Simulation summary

## LiFeNbO4 (Imma), spins ferromagnetic
r2SCAN results
magnetization M: 0.57 μ_B/atom

## ordered WSe1.75Te0.25 (Cm, #8), -1.2% biaxial strain in the (100) plane
GFN1-xTB (tight binding) results
remark: doubtful
conduction-band effective mass: 0.50 m_e

## ordered W0.5Mo0.5S2 (P-6m2, #187), +0.5% uniaxial strain along [0001]
r2SCAN+D3(BJ) results
unit-cell parameter a: 3.168 Å
cell length c: 12.42 Å
volumetric mass density: 6.275 g/cm^3
average distance from each atom to its closest neighbor: 2.403 Å
shortest S nearest-neighbour distance: 2.401 Å
d_max from S to its first coordination shell: 2.405 Å

## strontium metaplumbate (SrPbO3) (Pm-3m, #221)
AM05 results
lowest optical phonon frequency at Γ (imaginary shown as negative): -120.8 cm⁻¹

## Li2Ta2P3Cl3 (Amm2)
PBE results
volumetric mass density: 5.114 g/cm^3
average distance from each atom to its closest neighbor: 2.533 Å
unit-cell parameter a: 8.146 Å
lattice parameter b: 3.270 Å
cell length c: 14.02 Å
average of the 4 shortest interatomic distances from the Li site: 2.538 Å

## BaSn2Bi2 (P-3m1)
PET-OMat-S (machine-learned potential) results
ΔHf: -0.29 eV per atom

## B2 RuAl (Pm-3m), +0.5% biaxial strain in the (111) plane
PBEsol results
remark: without LO-TO splitting
highest phonon wavenumber at q = 0 (without LO–TO splitting): 326 cm⁻¹

## intermetallic Pt3Zn3Sn2 (Pm, #6), +2.4% shear strain between [010] and [100]
PBEsol results
theoretical band gap: 0.00 eV

## ZrNb3WC5 (zirconium niobium tungsten carbide) (R3m, #160)
PET-MAD-S 1.6 (machine-learned potential) results
lowest optical phonon frequency at Γ (imaginary shown as negative): 75.15 cm⁻¹

## elpasolite cesium lithium lanthanum chloride (Fm-3m, #225), at 3 GPa
PET-OMat-S (machine-learned potential) results
atomic volume: 28.3 Å3/atom

## barium iron molybdenum oxide (Ba2FeMoO6) (P4/mmm, #123), P4/mmm order with 67% unlike pairs
PBEsol results
density of states within about 0.4 eV of the Fermi energy: 0.315 states/eV per atom
spin polarisation near the Fermi level: -38.07 %
largest local magnetic moment (spin contribution): 3.477 μB
energy relative to the Fm-3m ordering: 37.39 meV atom⁻¹
experiment: Ba2FeMoO6 (Fm-3m): ordered moment = 4.1 μB (for Fe, 10 K, neutron powder diffraction)

## Ga3NAs2 (P3m1, #156)
HSE06 results
theoretical band gap: 0.00 eV

## intermetallic NbMo3 (P-1, #2)
PBE results
density of states within about 0.4 eV of the Fermi energy: 0.529 states/eV per atom

## CsKH2F4 (I422)
PET-OMat-S+D3(BJ) (machine-learned potential) results
atomic volume: 16.5 Å3/atom

## ordered Hf0.25Zr0.5Ti0.25O2 (I-4, #82), +3% biaxial strain in the (001) plane, other dimensions held
MACE-MPA-0+D3(BJ) (machine-learned potential) results
E_strained − E_unstrained: 33.06 meV atom⁻¹
average in-plane normal stress (+ tensile, − compressive): 14.97 GPa

## GeSb2Se2Te2, sheet, +2.4% biaxial strain in its plane
r2SCAN results
remark: doubtful: the k-points may have missed a band edge, or a crossing of bands
electron affinity: 4.13 eV

## α-quartz silicon(IV) oxide (P3221, #154), -1.5% biaxial strain in the (0001) plane
PBE results
lowest optical phonon frequency at Γ (imaginary shown as negative): 122.2 cm⁻¹
average high-frequency dielectric constant: 2.454
isotropically averaged refractive index n(λ → ∞): 1.567
Δn (ne − no): 0.016
experiment: unstrained SiO2 (quartz, P3121): refractive index = 1.54 (rounded), size of the birefringence = 0.009 (amethyst quartz); unstrained SiO2 (α-quartz, P3121): electronic permittivity = 2.4

## Mn3SbBi (R-3m, #166)
PBE results
largest local magnetic moment (spin contribution): 3.100 μB

## ordered In0.75Al0.25 (I4/mmm, #139)
SevenNet-l3i5 (machine-learned potential) results
remark: doubtful: it relaxed to a cell whose proportions differ from the given one's by over 8%
atomic volume: 24.9 Å3/atom

## GaAlBAs3 (P3m1, #156)
LDA results
ΔHf: -0.07 eV per atom

## CoPt3GeSi3 (Pm), +2% biaxial strain in the (010) plane
r2SCAN+rVV10 results
theoretical band gap: 0.00 eV

## Mo3VSe4Te4 (Cm)
rev-vdW-DF2 results
density of states within about 0.4 eV of the Fermi energy: 0.464 states/eV per atom

## HfSiC2 (R3m, #160)
MACE-MPA-0 (machine-learned potential) results
remark: without LO-TO splitting
highest phonon wavenumber at q = 0 (without LO–TO splitting): 633 cm⁻¹

## spinel CdIn2O4 (Fd-3m)
r2SCAN+D4 results
remark: doubtful
harmonic average of the effective mass of holes over crystal directions: 3.284 m_e